Simulation summary

Task: estimate the PET-OMat-S (machine-learned potential) result for Hf3Cu in P4/mmm, #123.
Answer: atomic volume 20 Å^3/atom

Task: estimate the MACE-MPA-0 (machine-learned potential) result for a neutral Mo-on-Ag antisite in Mo4Pt3Ag in Cmm2 (32-atom cell, from the pure elements).
Answer: ΔE_f -1.0 eV

Q: What does PBEsol give for Nb4VMn5 in P4/mmm, #123?
A: The atomic volume is 13 Å^3/atom.

Task: estimate the DSH result for a neutral missing Zn atom (site 2 of 3) in ZnO in R3m, #160 (24-atom simulation cell) (remark: doubtful).
Answer: calculated largest eigenvalue gap in the neighborhood of the Fermi level 1.550 eV
In the lab, undoped ZnO (P63mc) shows a band gap of 3.16 eV (powder, diffuse reflectance).

Q: What does r2SCAN+rVV10 give for a neutral Ni-on-Ir antisite defect in NbIrNi4 in F-43m, #216 (24-atom supercell, referenced to the pure elements)?
A: The ΔE_f is 0.7 eV.

Q: What does rVV10 give for ThBrCl in P21/m, #11?
A: The bulk modulus is 32 GPa.

Task: estimate the PBEsol result for a neutral S vacancy (next to 2 As) in a sheet of AsS2 (30-atom cell).
Answer: calculated largest eigenvalue gap in the neighborhood of the Fermi level 1.575 eV and calculated HOMO-LUMO gap 1.575 eV

Q: What does mBJ give for a substitutional As impurity at the N site in HfNH in F-43m, #216 (As doping level: 5%)?
A: The calculated largest eigenvalue gap in the neighborhood of the Fermi level is 2.559 eV and the calculated HOMO-LUMO gap is 2.559 eV.

Task: estimate the PBEsol result for La2Cu3Ga6 in P31m, #157.
Answer: D(E) averaged from about 0.4 eV below to about 0.4 eV above E_F 0.535 states/eV per atom

Q: What does PBEsol give for a substitutional Sn impurity at the Al site (site 3 of 4) in Ga2Al4P5As in Cm, #8 (sublattice concentration 1/12) (remark: doubtful)?
A: The ΔE_sub is 1.8 eV.

Task: estimate the r2SCAN result for YAgTe2 in P-3m1, #164.
Answer: hole eff. mass (directional harmonic avg.) 0.255 m_0

Q: What does r2SCAN give for ZnS in P3m1, #156?
A: The cell length a is 3.808 Å and the c lattice constant is 24.93 Å.

Task: estimate the PBEsol result for a substitutional N impurity at the O site (1-fold site) in AgCrO3F in C2/m, #12 (N doping level: 16.7%).
Answer: calculated largest eigenvalue gap in the neighborhood of the Fermi level 0.925 eV and calculated HOMO-LUMO gap 0.191 eV

Q: What does HSE06 give for the (001) surface of ZrCuGe in Pnma (14.6 Å film)?
A: The workfunction is 3.3 eV.

Task: estimate the r2SCAN result for O substituting for B in Co20Al3B6 in Fm-3m (1 in 6) (remark: doubtful).
Answer: ΔE_sub 0.5 eV

Task: estimate the PBEsol+SOC result for a (10-10)-oriented surface of Li3CeSb2 in P-3m1, #164 (11.8 Å thick film).
Answer: surface energy σ 1.0 J/m²

Q: What does HSE06 give for the (10-10) surface of YCuZn in P-62m (12.2 Å film)?
A: The workfunction is 3.1 eV.

Task: estimate the HSE06 result for a substitutional In impurity at the Ga site in ordered Ga0.25Al0.75P0.5Sb0.5 in Amm2, #38 (sublattice concentration 1/4).
Answer: calculated largest eigenvalue gap in the neighborhood of the Fermi level 1.073 eV and calculated HOMO-LUMO gap 1.073 eV

Task: estimate the BLYP result for a (100)-oriented surface of Y4ScAs5 in I4/m, #87 (9.0 Å thick film) (remark: doubtful: it includes the strain energy of another functional's geometry).
Answer: surface energy σ 0.7 J/m²

Q: What does HSE06 give for a (010)-oriented surface of Mg2Pt3Pd8 in P-1, #2 (11.8 Å thick film) (remark: doubtful: it includes the strain energy of another functional's geometry)?
A: The surface energy σ is 1.6 J/m².

Q: What does HSE03 give for a (100)-oriented surface of AgIn8 in I4/mmm, #139 (9.8 Å thick film)?
A: The D(E) averaged from about 0.2 eV below to about 0.2 eV above E_F is 0.338 states/eV per atom.

Q: What does HSE06 give for a (11-20)-oriented surface of Hf2InN in R3m, #160 (4.8 Å thick film)?
A: The workfunction is 3.7 eV.

Task: estimate the r2SCAN result for Fe substituting for V in MgVO3 in Cmcm (1 in 8).
Answer: ΔE_sub 4.0 eV

Q: What does PBEsol give for a (100)-oriented surface of Ca3RhCu in Pmmn, #59 (12.6 Å thick film)?
A: The surface energy σ is 0.9 J/m².